Compound, Space group, Case, Functional, Remark, Formation energy [eV per atom], experiment
intermetallic Ba2Ca2ZnCu, Amm2, -, PBEsol, -, -0.08, -
intermetallic VFeCoPt, Pmmm, -, LDA, doubtful: it includes the strain energy of another functional's geometry, -0.34, -
intermetallic Ni2Ru, P2/m, -, MACE-MPA-0 (machine-learned potential), -, 0.13, -
Mn2Zr Laves phase, -, spins ferromagnetic, PBEsol, -, -0.23, Mn2Zr (P63/mmc): formation enthalpy = -66.6 kJ/mol (high-temperature drop calorimetry)
VTi3CN, Amm2, -, r2SCAN, doubtful: it includes the strain energy of another functional's geometry, -1.07, -
Ta2MoO6, P-31m, -, PBEsol, doubtful, -2.36, -
Cu2Ge2PBi3, C2, -, PET-MAD-S 1.6 (machine-learned potential), -, 0.17, -
CdSnSi2O7, C2, -, HSE06, doubtful: it includes the strain energy of another functional's geometry, -2.30, -
BaScIrO6 (barium scandium iridium oxide), P312, -, r2SCAN, -, -2.08, -
Mn2Co3In, P-3m1, -, SOGGA, -, 0.05, -
ZrHf3O2Te2, P3m1, -, LDA, doubtful: it includes the strain energy of another functional's geometry, -1.52, -
BaAg2HfSe4, I222, -, HSE06, -, -1.18, -